Computed values

## InGa3N4 in P3m1
PET-MAD-S 1.6 (machine-learned potential) results
heat of formation: -0.5 eV atom⁻¹

## Al2NP in R3m, +1% uniaxial strain along [1-100]
PBEsol results
E_strained − E_unstrained: 0.423 meV per atom
uniaxial normal stress (compression negative): 1.082 GPa

## Cd6RuPtC2 in P4/mmm
PBE results
net magnetic moment μ: 0.1 μ_B/atom

## Sc3In2N5 in R-3m, +2% uniaxial strain along [0001]
PBEsol results
effective mass of electrons: 0.36 m_e

## YGa2AlO6 in R3
SevenNet-l3i5 (machine-learned potential) results
volume: 11 Å^3/atom

## niobium-tin (Nb3Sn) in Pm-3m, at 1.5 GPa
rSCAN results
near-Fermi-level density of states (DOS, window half-width ≈ 0.2 eV): 0.944 states/eV per atom
average band velocity magnitude at EF: 3.060 10⁵ m/s

## magnesium tin nitride (MgSnN2) in P3m1
HSE03 results
calculated energy band gap: 0.5 eV
measured: MgSnN2 (alloy, Fm-3m): band gap = 2.3 eV

## GeSi2O6 in C222, +2.4% biaxial strain in the (001) plane
HSE06@PBE results
calculated energy band gap: 6.4 eV

## TiMoTe4 in P-6m2, -1.5% biaxial strain in the (0001) plane
LDA results
near-Fermi-level density of states (DOS, window half-width ≈ 0.2 eV): 0.382 states/eV per atom

## Sr2GaTaO6 in I4/m
PBEsol results
volume: 12 Å^3/atom
measured: volume = 12.27 Å³/atom (298 K, diffraction)

## CuBC in P-6m2
LAK results
near-Fermi-level density of states (DOS, window half-width ≈ 0.2 eV): 0.119 states/eV per atom

## LaSi2TaO8 in I-4m2
PBE results
remark: doubtful: it includes the strain energy of another functional's geometry
heat of formation: -2.9 eV atom⁻¹

## NaZrS2 in R3m
LDA results
K0: 72 GPa

## GaAlAsBi in Pmm2, +2% uniaxial strain along [001]
PET-OMAD-S (machine-learned potential) results
volume: 27 Å^3/atom

## TiTaNb4N6 in P3m1, +4.5% shear strain between [0001] and [1-100]
PBE results
calculated energy band gap: 0.0 eV

## CdMnS2 in Cm
PET-OMat-S (machine-learned potential) results
volume: 24 Å^3/atom

## Pt2Pd in P-3m1
PBE results
near-Fermi-level density of states (DOS, window half-width ≈ 0.2 eV): 1.902 states/eV per atom
average band velocity magnitude at EF: 3.355 10⁵ m/s

## Sn4C3Ge in P-43m
MACE-MPA-0 (machine-learned potential) results
heat of formation: 0.7 eV atom⁻¹

## 8H-silicon carbide, -1.6% uniaxial strain along [1-100]
Tersoff (force field) results
volume: 10 Å^3/atom
measured: unstrained SiC (8-layer polytype, P63mc): volume = 10.34 Å³/atom (diffraction)

## Cu5NiSn2 in Pmm2, +1.6% uniaxial strain along [010], other dimensions held
LDA results
near-Fermi-level density of states (DOS, window half-width ≈ 0.2 eV): 0.359 states/eV per atom

## GeSe, sheet
PBEsol results
hole conductivity effective mass (directional harmonic mean): 0.114 m_e

## MgO in F-43m
rSCAN results
calculated energy band gap: 4.3 eV
measured: MgO (Fm-3m): band gap = 7.7 eV (direct, optical)

## MgCd2ZnTe4 in I-4
PBEsol results
hole conductivity effective mass (directional harmonic mean): 0.209 m_e

## Ca3MgNi14 in R3m
PBE results
unit-cell parameter a: 4.916 Å
unit-cell edge length c: 35.68 Å